Computed values

B3LYP run on tetragonal BaLa2ZnO5 in I4/mcm finished: formation energy = -3.05 eV atom⁻¹
LAK run on hexagonal MnPtGa in P63/mmc finished: formation energy = -0.67 eV atom⁻¹
HSE06 run on monoclinic Ba2ZnSi2O7 in C2/c finished: formation energy = -2.87 eV atom⁻¹
LAK run on trigonal BiTeI in P3m1 finished: formation energy = -0.35 eV atom⁻¹; vs measured: formation enthalpy -82.58 kJ/mol, or -0.2853 eV/atom (298 K, EMF data of Aliev and Babanly 2008)
PBE+D3 run on cubic NdN in Fm-3m finished: formation energy = -1.45 eV atom⁻¹; vs measured: formation enthalpy -327 kJ/mol, or -1.69 eV/atom (rock salt)
r²SCAN run on Tl2CeP2S7 in P21/c finished: formation energy = -0.91 eV atom⁻¹
PBEsol run on hexagonal HfB2 finished: formation energy = -1.08 eV atom⁻¹; vs measured: formation enthalpy -80 kcal/mol (298 K)
r2SCAN+D3 run on α-CuN3 finished: formation energy = 0.59 eV atom⁻¹; vs measured: formation enthalpy 279.07 kJ/mol